Computed values

## In4SbN3 (P-43m, No. 215)
PET-OMAD-S (machine-learned potential) results
B0: 93 GPa

## LiGa2 (Fm-3m)
DFT (r2SCAN) results
B0: 42 GPa

## W (Im-3m, No. 229)
DFT-PBEsol results
B0: 327 GPa
measured: bulk modulus = 311 GPa (bcc, single crystal, 300 K, adiabatic)

## CoCu2Al (P4/mmm, No. 123)
DFT-PBEsol results
B0: 176 GPa

## In2AlP2Sb (P3m1, No. 156)
DFT-PBEsol results
B0: 59 GPa

## CaPd2P2 (I4/mmm, No. 139)
DFT-PBEsol results
B0: 128 GPa

## rock-salt AgBr
PET-OMAD-S (machine-learned potential) results
B0: 51 GPa
measured: bulk modulus = 40.6 GPa (rock salt, single crystal, from stiffness constants)

## RuRhAl2 (P4/mmm, No. 123)
DFT-PBEsol results
B0: 217 GPa

## Cu (Fm-3m)
DFT-PBE results
B0: 145 GPa
measured: bulk modulus = 140 GPa (fcc)

## hexagonal delafossite CuScO2
DFT-PBEsol results
B0: 149 GPa

## Ru2GeTi (P4/mmm, No. 123)
MACE-MPA-0 (machine-learned potential) results
B0: 248 GPa

## CsCl-type ScRu
DFT-PBEsol results
B0: 157 GPa

## half-Heusler TiCoAs (F-43m, No. 216)
PET-OMat-S+D3(BJ) (machine-learned potential) results
B0: 174 GPa

## diamond cubic Si (Fd-3m), at 4 GPa
DFT-PBEsol results
B0: 110 GPa
measured: Si (diamond, Fd-3m) at ambient pressure: bulk modulus = 98 GPa

## InGaAlP3 (P3m1)
r2SCAN+D3(BJ) results
B0: 84 GPa

## β-Li3N (P6_3/mmc, No. 194), +3% uniaxial deformation along [1-100]
DFT-PBEsol results
B0: 61 GPa

## Cs2SnBr4Cl2 (I4/mmm, No. 139)
DFT-PBEsol results
B0: 11 GPa

## SrLa (P4/mmm)
PET-OMAD-S (machine-learned potential) results
B0: 18 GPa

## Ti3Sb (Pm-3n)
PET-OMAD-S (machine-learned potential) results
B0: 111 GPa

## HfAu2Zn (Fm-3m, No. 225)
DFT-PBEsol results
B0: 159 GPa

## Pd2Cd3 (P-3m1, No. 164)
DFT-PBEsol results
B0: 102 GPa

## fluorite-type ScH2
PET-OMat-S (machine-learned potential) results
B0: 94 GPa
measured: bulk modulus = 114 GPa

## CsCl-type RbBr (Pm-3m)
DFT-PBEsol results
B0: 17 GPa
measured: bulk modulus = 16.3 GPa (extrapolated to zero pressure, where this structure is unstable, at 300 K, by x-ray diffraction under compression, on a polycrystal)

## Ti2CuAl (I4/mmm, No. 139)
PET-OMat-S (machine-learned potential) results
B0: 120 GPa